Computed values

[SCAN+rVV10] CsKBaMnBr6 [P3m1]: net moment = 0.5 μB/atom
[LDA] barium iron oxide Ba2FeO3 [Immm, no. 71]: net moment = 0.5 μB/atom
[OFR2] FeNi3 [I4/mmm]: net moment = 1.2 μB/atom; vs experimental value: FeNi3 (Cu3Au type, Pm-3m): saturation moment per atom = 1.2 μB (0 K, ordered state)
[LAK] A15 iron [Pm-3n, no. 223]: net moment = 2.7 μB/atom; vs experimental value: Fe (Im-3m): saturation moment per atom = 2.22 μB (bulk)
[AM05] Cr-Ag compound CrAg5 [Cmmm, no. 65]: net moment = 0.0 μB/atom
[LDA (VWN)] Pd-Ni-Al compound PdNi2Al [P4/mmm, no. 123], at 7.5 GPa: net moment = 0.1 μB/atom
[LDA] Ba2Fe2OSe2F2 [I4/mmm, no. 139]: net moment = 0.9 μB/atom
[PBEsol] cobalt palladium copper nitride CoPdCu2N [P4/mmm, no. 123], -3% (001) biaxial strain: net moment = 0.3 μB/atom
[HISS] GdCo3B2 [P6/mmm]: net moment = 1.4 μB/atom; vs experimental value: net moment = 1.09 μB/atom (extrapolated to 0 K and infinite field, at 4.2 K, by magnetometry, on a polycrystal)
[rVV10] vanadium disulfide [R-3m, no. 166]: net moment = 0.2 μB/atom
[PBEsol] barium manganese antimonide BaMn2Sb2 [I4/mmm, no. 139], uniaxial strain ε = +1% along [100] (remark: not the ground state): net moment = 1.4 μB/atom
[LDA] FeGe3Se2Te2 [Cm, no. 8] (remark: not the ground state): net moment = 0.4 μB/atom